DFT results

niobium silicide (Nb₅Si₃) [Fmmm], Nb-site Zn (ZnNb) (site 3 of 3), 1 out of 20
functional: optB86b-vdW
D(E) averaged from about 0.4 eV below to about 0.4 eV above EF: 0.409 states/eV per atom

Pd₅Ag intermetallic, slab cut parallel to the (010) plane, around 12 angstroms thick, outermost palladium swapped out for nickel
functional: HSE06
D(E) averaged from about 0.2 eV below to about 0.2 eV above EF: 0.331 states/eV per atom
spin polarization around the Fermi energy: -31.75 %
largest atomic spin magnetic moment: 1.042 μ_B

hafnium tantalum aluminum carbide (Hf₂Ta₂AlC₃) [P6₃/mmc], Hf-site Zr (ZrHf), dopant: Zr, 25%
functional: PBEsol
D(E) averaged from about 0.4 eV below to about 0.4 eV above EF: 0.253 states/eV per atom

potassium lead zirconium telluride (K₂PbZrTe₄) [P2/m], neutral Pb vacancy defect (VPb), 32-atom cell, μi = μi(pure element)
functional: OFR2
remark: doubtful: it includes the strain energy of another functional's geometry
formation energy: 2.64 eV

RhAgP2O8 [C2/m]
functional: HSE12s
largest atomic spin magnetic moment: 0.641 μ_B

Nb [Cccm]
functional: EAM (force field)
volume per atom: 18.5 Å3/atom
experiment: Nb (Im-3m): volume 17.98 Å³/atom (diffraction)

Ba₅Pd₂Sn intermetallic [Fmmm], Ba-site Sr (SrBa) (site 3 of 3), 1 out of 20
functional: PET-OMat-S (machine-learned potential)
substitutional energy: -0.06 eV

potassium tin bromide (KSnBr₃) [Cmcm], (100) surface, 6.4 Å slab
functional: r²SCAN
calculated bandgap: 1.44 eV

Sc₃Cu₃SiGe₂ [P6̄2m], (101̄0) surface, 16.7 Å slab
functional: HSE06
remark: doubtful: it includes the strain energy of another functional's geometry
surface energy σ: 1.77 J/m²

Zr5Ti4Ir4 [I4/m], (110) surface, 7.5 Å film
functional: r2SCAN+SOC
work function φ: 3.42 eV

TiZr2TaSe8 [C2/m], Te substituting for Se (site 1 of 4), 1 in 16
functional: r2SCAN+D3(BJ)
substitutional energy: 0.67 eV

BaCuZn2 [R-3m]
functional: PET-OMAD-S (machine-learned potential)
lowest zone-center optical phonon frequency (negative if imaginary): 56.28 1/cm

calcium mercury bromide (CaHgBr₂) [R3̄m]
functional: HSE12s+SOC
calculated bandgap: 3.45 eV

barium gallium silicide (Ba₂Ga₃Si) [Fmmm], Si-site Al (AlSi), 1 out of 4
functional: HISS
D(E) averaged from about 0.4 eV below to about 0.4 eV above EF: 0.355 states/eV per atom

MgCd2S3 [Cm], neutral S vacancy (site 3 of 6), 36-atom cell, from the pure elements
functional: r²SCAN
formation energy: 3.25 eV

MnRhTe [F-43m], (110) surface, 10.7 Å film
functional: PBEsol
work function φ: 4.44 eV